Zn_Al (12-fold site) in Y3Ti3Al2C2 (No. 35) (1-in-6 replacement) was studied in r2SCAN meta-GGA, where its density of states within about 0.4 eV of the Fermi level equals 0.618 states/eV per atom. Within PET-OMAD-S (machine-learned potential), Hf5ZrN6 (No. 12) is found to have a lowest optical phonon at the zone centre (negative if imaginary) of 101.4 cm⁻¹. Within HSE06 hybrid DFT, the rutile TiO2 (100) surface (13.9 Å thin film) is found to have a calculated smallest direct gap of 3.716 eV. Experimentally, bulk TiO2 (rutile, P42/mnm) has a smallest direct gap of 3.2 eV. Neutral Ge_i in alpha-Ge (32-atom cell, chemical potentials of the pure elements) was studied in DFT (PBE), where its formation energy equals 3.3 eV. the Cr2TiS4 (001) surface (No. 12) (15.8 Å thin film) was studied in r²SCAN+rVV10 (remark: doubtful), where its work function equals 4.8 eV. A sheet of 1T-TaSe2 (P-3m1) (1 layer) was studied in rev-vdW-DF2, where its calculated band gap equals 0.0 eV. As measured, bulk TaSe2 (P63/mmc) has a band gap of 0 eV (a metal, no gap). Within DFT (PBEsol), TaVRu2 (No. 123) is found to have a lattice constant a of 2.927 Å, a lattice constant c of 6.695 Å, a density of 12.56 g/cm³, a mean distance to the nearest neighbour of 2.603 Å and a shortest distance between two atoms of 2.539 Å. Ni3Au2Ag3Sn4 (No. 10) was studied in DFT (PBE), where its volume equals 18 Å³/atom. The (010) surface of MgCd3O4 (Cm) (8.9 Å film) was studied in HSE06 hybrid DFT, where its ionization potential equals 6.6 eV. Neutral V_Cu in AgCuIn4 (No. 97) (24-atom cell, chemical potentials of the pure elements) was studied in PET-OMat-S (machine-learned potential), where its formation energy equals 0.2 eV. A neutral S-on-Pt antisite (next to 3 S, 1 Se and 2 Te) in Pt3TeS3Se2 (Cm) (27-atom cell) was studied in PBE+D3(BJ) (remark: doubtful: the average over energy may be far from the value at the Fermi level itself, and can even change the other way), where its density of states within about 0.4 eV of the Fermi level equals 0.242 states/eV per atom. the MgBi2TiO6 (11-20) surface (No. 148) (5.6 Å thin film) was studied in SevenNet-0 (machine-learned potential), where its surface energy equals 0.3 J/m2. the ordered NiP0.5As0.5 (11-20) surface (No. 187) (3.5 Å thin film) was studied in DFT (PBEsol), where its surface energy equals 0.8 J/m2. N_Se in YSeH (No. 187) (1-in-8 replacement) was studied in r²SCAN+rVV10 (remark: doubtful: the moment doesn't fit the electron count, so bands are partly filled on this k-mesh), where its net spin moment of the cell equals 0.778 μB and its largest spin moment on one atom equals 0.470 μB. the antifluorite Na2Se (110) surface (4.8 Å thin film) was studied in r2SCAN meta-GGA, where its surface energy equals 0.4 J/m2. Within PW91, the FeMoSi2 (100) surface (No. 4) (14.0 Å thin film) (remark: doubtful) is found to have a work function of 3.7 eV. S substituting for N (site 5 of 6) in Ga2AlN3 (Cm) (8.33% S) was studied in PBEsol+D3(BJ), where its calculated widest gap near the Fermi level equals 1.910 eV and its calculated gap between filled and empty levels equals 0.000 eV. When Ga2AlN3 (alloy, P63mc) is measured, the band gap is 4.09 eV (film, photoluminescence peak). Ga3As2Sb (Imm2) was studied in revPBE, where its volume equals 26 Å³/atom. the 3C-GaP (110) surface (13.5 Å thin film) was studied in HSE06@PBE, where its electron affinity equals 4.1 eV. Measurements on it find an electron affinity of 3.45 eV (single crystal, (110) face, cleaved surface, approximate preliminary value, photoemission). Within r2SCAN meta-GGA, Cd_In (site 2 of 2) in In2Ga3AlSb6 (No. 156) (1-in-6 replacement) is found to have a lattice constant a of 4.406 Å, a mean distance from the doped site to its 4 nearest neighbours of 2.766 Å and a change in volume per atom of -0.319 %. A (101)-oriented film of CaCo2As2 (thickness: approx. 11 Å, indexing: ordered cell, substitution: P for outermost As) was studied in DFT (PBE), where its density of states within about 0.2 eV of the Fermi level equals 0.697 states/eV per atom, its spin polarisation near the Fermi level equals 7.00 % and its largest spin moment on one atom equals 0.472 μB. the InGaAlP3 (11-20) surface (No. 156) (8.0 Å thin film) was studied in LAK, where its ionization potential equals 5.9 eV. the trirutile MgTa2O6 (001) surface (9.2 Å thin film) was studied in DFT (PBE), where its ionization potential equals 7.7 eV. Within PET-MAD-S 1.6 (machine-learned potential), TiGeSi (No. 14) is found to have a formation energy of -0.4 eV/atom.